Calculated properties

Task: estimate the DFT (PBE) result for InAl<sub>4</sub>BN<sub>6</sub> in P3m1, No. 156 (remark: doubtful: it includes the strain energy of another functional's geometry).
Answer: enthalpy of formation -0.8 eV atom⁻¹

Q: What does DFT (r2SCAN) give for a sheet of Hf2ZrTiS8?
A: The calculated band gap is 0.9 eV.

Task: estimate the DFT (PBE) result for Zn<sub>2</sub>SSe in P3m1, No. 156.
Answer: elastic stiffness coefficient c<sub>33</sub> 122.8 GPa and elastic stiffness coefficient c<sub>44</sub> 24.46 GPa

Q: What does PET-OMat-S (machine-learned potential) give for Ru<sub>4</sub>GeSi<sub>3</sub> in R3, No. 146?
A: The elastic stiffness coefficient c<sub>44</sub> is 74.49 GPa, the Poisson's ratio (Voigt–Reuss–Hill average) is 0.306, the v<sub>L</sub> (polycrystal) is 5.897 km/s, the polycrystalline transverse sound velocity is 3.117 km/s and the Debye temperature derived from elastic moduli is 434.4 K.

Task: estimate the DFT (PBEsol) result for CrMnO<sub>4</sub> in P2<sub>1</sub>/m, No. 11.
Answer: largest on-site spin moment 2.796 μB

Q: What does DFT (r2SCAN) give for frankdicksonite (barium difluoride)?
A: The volume is 20 Å^3/atom.
Experimentally, it has a volume of 19.86 Å³/atom (diffraction).

Q: What does DFT (PBE) give for Sr<sub>3</sub>Hf<sub>2</sub>SnO<sub>9</sub> in P4/mmm, No. 123?
A: The enthalpy of formation is -3.0 eV atom⁻¹.

Q: What does DFT (PBEsol) give for ScAlO3 in C2/m (+1.5% biaxial strain in the (001) plane)?
A: The a-axis lattice constant is 12.78 Å, the cell length b is 3.163 Å, the cell length c is 5.796 Å, the mass per unit volume is 3.477 g/cm3, the mean distance to the closest neighbouring atom is 1.836 Å and the min. Sc–1NN distance is 2.037 Å.
Experimentally, unstrained ScAlO3 (perovskite, Pnma) has a density of 4.28 g/cm³.

Task: estimate the DFT (r2SCAN) result for FeTeSe in Pmn2<sub>1</sub>, No. 31.
Answer: bulk modulus K 108 GPa

Task: estimate the DFT (PBEsol) result for BaSrHfTiO<sub>6</sub> in F-43m, No. 216 (remark: without LO-TO splitting).
Answer: highest-frequency Γ mode without LO–TO splitting 820 cm^-1

Task: estimate the DFT (PBE) result for SnGe<sub>9</sub> in Imm2, No. 44.
Answer: enthalpy of formation 0.0 eV atom⁻¹

Q: What does DFT (r2SCAN) give for bismuth orthoniobate in I-4m2, No. 119 (under 15 GPa)?
A: The volume is 15 Å^3/atom.
Measurements on BiNbO4 (P-1) at ambient pressure find a volume of 13.55 Å³/atom (diffraction).

Task: estimate the PBE+D3(BJ) result for Cd<sub>2</sub>ZnCl<sub>6</sub> in C2/m, No. 12 (-0.8% (010) biaxial strain).
Answer: distance from cadmium to the furthest atom in its first coordination sphere 2.652 Å and relative change in the (010) interplanar spacing 0.480 %

Task: estimate the DFT (LDA) result for PtRhAl<sub>4</sub> in P4/mmm, No. 123 (+4.5% strain applied along the [100] axis).
Answer: DOS within ~0.2 eV of E<sub>F</sub> 0.420 states/eV per atom

Q: What does DFT (PBE) give for TaWMoP3 in Cm (-1% biaxial strain in the (100) plane)?
A: The DOS within ~0.2 eV of E<sub>F</sub> is 0.492 states/eV per atom, the strain energy is 3.975 meV atom⁻¹ and the ⟨σ<sub>∥</sub>⟩ (tension positive) is -4.149 GPa.

Task: estimate the SevenNet-l3i5 (machine-learned potential) result for Ca<sub>2</sub>RuNbO<sub>6</sub> in I4/m, No. 87.
Answer: lowest ω<sub>opt</sub>(Γ) (< 0 if imaginary) -134.0 cm^-1